First-principles data

Task: estimate the DFT-r2SCAN result for ordered Ta0.5Nb0.5Mo (space group Fm-3m, #225).
Answer: crystallographic density Dx 11.62 g/cm3, average distance from each atom to its closest neighbor 2.786 Å, lattice parameter a 6.434 Å and shortest Mo nearest-neighbor distance 2.786 Å

Task: estimate the DFT-r2SCAN result for In6BP4As3 (space group R3m, #160).
Answer: crystallographic density Dx 4.990 g/cm3, average distance from each atom to its closest neighbor 2.469 Å, lattice parameter a 4.123 Å, cell parameter along the c axis 71.08 Å and average distance from the B site to its 4 nearest neighbors 2.358 Å

Task: estimate the DFT-r2SCAN result for ZrTaRu2 (space group Fm-3m, #225).
Answer: crystallographic density Dx 12.00 g/cm3, average distance from each atom to its closest neighbor 2.773 Å, lattice parameter a 6.404 Å and average distance from the Ta site to its 8 nearest neighbors 2.773 Å

Q: What does DFT-PBEsol give for tetragonal Bi2Pd?
A: The crystallographic density Dx is 12.04 g/cm3, the average distance from each atom to its closest neighbor is 2.954 Å, the lattice parameter a is 3.362 Å, the cell parameter along the c axis is 12.79 Å and the average distance from the Bi site to its 14 nearest neighbors is 3.456 Å.
When it is measured, the density is 11.87 g/cm³ (β, X-ray density) and a = 3.362, c = 12.983 Å (diffraction).